Crystal; Space group; Method; Result; experiment
monoclinic Mo2B2O9; #14; DFT (r2SCAN); "density 3.60 g/cm³; cohesive energy 6.01 eV/atom"; -
orthorhombic La2TbTiO6; #31; r2SCAN+U; volume 14.0 Å³ per atom; -
trigonal InGa3S6; #162; r2SCAN+rVV10; "density 3.97 g/cm³; energy above competing phases 27 meV/atom; cohesive energy 3.80 eV/atom"; -
monoclinic Ti5Ge; #11; DFT (r2SCAN); volume 16.5 Å³ per atom; -
monoclinic Ca2CuTeO6; #14; DFT (r2SCAN); net magnetic moment 0.00 μB per atom; -
cubic FeBe4Ge; #216; DFT (r2SCAN); volume 8.7 Å³ per atom; -
orthorhombic potassium tetrafluoroargentate(III) (KAgF4); #63; hybrid DFT (HSE06); volume 18.2 Å³ per atom; KAgF4 (I4/mcm): volume = 16.17 Å³/atom (diffraction)
monoclinic Cs3Na2Al3TiF18; #8; DFT (r2SCAN); "density 3.20 g/cm³; energy above competing phases 40 meV/atom; cohesive energy 4.88 eV/atom"; -